At the hybrid DFT (HSE06) level, stannic oxide (space group P6$_{2}$22, #180) shows a calculated band gap of 3.66 eV. Experimentally, SnO2 (P42/mnm) has an optical gap of 3.63 eV (powder, diffuse reflectance). At the HSE06@PBE level, ordered ZnS$_{0.5}$Te$_{0.5}$ (space group P3m1, #156) (at a pressure of 1.5 GPa) shows a calculated band gap of 1.04 eV. As measured, ZnS0.5Te0.5 (alloy) at ambient pressure has a band gap of 2.36 eV. According to r2SCANh, YSc2AlN4 (space group P2/m) has a calculated band gap of 1.26 eV. According to hybrid DFT (HSE06), spinel Y$_{2}$ZnSe$_{4}$ has a calculated band gap of 1.14 eV. According to DFT (r2SCAN), Sc$_{2}$TaNbO$_{8}$ (space group C2, #5) has a calculated band gap of 3.13 eV. At the DFT (r2SCAN) level, TiNbCuAl$_{5}$ (space group P4/mmm, #123) ((001) in-plane biaxial strain of -2%) shows a calculated band gap of 0.00 eV. At the PBE0@PBE level, a sheet of GST124 shows a calculated band gap of 1.24 eV. At the GW (G₀W₀@PBE) level, SrMg$_{2}$Bi$_{2}$ (space group P-3m1, #164) shows a calculated band gap of 0.97 eV.